At the r²SCAN+U level, CoMnFeO4 [Imma] shows a maximum magnetic moment on an individual atom of 3.68 μB, a volume magnetization μ_0M of 0.31 T and a FM stabilisation energy against the most favourable competing order of -169 meV per magnetic atom.
According to DFT-r2SCAN, NiCeRa3O6 [R-3c] has a maximum magnetic moment on an individual atom of 1.60 μB, a volume magnetization μ_0M of 0.00 T and a FM stabilisation energy against the most favourable competing order of -1 meV per magnetic atom.
According to r²SCAN+rVV10, ThNa2S3 [P63/mmc] has a maximum magnetic moment on an individual atom of 0.44 μB, a volume magnetization μ_0M of 0.09 T, an abs((N_↑ − N_↓)/(N_↑ + N_↓)) at E_F of 38 % and a FM stabilisation energy against the most favourable competing order of 40.7 meV per magnetic atom.
At the DFT-r2SCAN level, Mn4As2Se [Cmcm] shows a maximum magnetic moment on an individual atom of 4.05 μB, a volume magnetization μ_0M of 0.00 T and a FM stabilisation energy against the most favourable competing order of -439 meV per magnetic atom.
According to HSE06+D3, hematite (Fe2O3) has a maximum magnetic moment on an individual atom of 3.92 μB, a volume magnetization μ_0M of 0.00 T and a FM stabilisation energy against the most favourable competing order of -256 meV per magnetic atom. Experiment gives Fe2O3 (R-3c) an ordered moment of 4.6 μB (for Fe) and a saturation magnetisation of 0.00264 T (hematite (α), 297 K, synthetic, weak moment from spin canting).
At the DFT-r2SCAN level, V2CN [P63/mmc] shows a maximum magnetic moment on an individual atom of 0.21 μB, a volume magnetization μ_0M of 0.00 T, an abs((N_↑ − N_↓)/(N_↑ + N_↓)) at E_F of 0.0 % and a FM stabilisation energy against the most favourable competing order of 0.0 meV per magnetic atom.
At the r²SCAN+U level, Fe4Ac3LaO12 [R-3c] shows a maximum magnetic moment on an individual atom of 3.92 μB, a volume magnetization μ_0M of 0.00 T and a FM stabilisation energy against the most favourable competing order of -266 meV per magnetic atom.
At the r²SCAN+U+rVV10 level, ThMnI6 [R-3] shows a maximum magnetic moment on an individual atom of 4.63 μB, a volume magnetization μ_0M of 0.00 T and a FM stabilisation energy against the most favourable competing order of -1 meV per magnetic atom.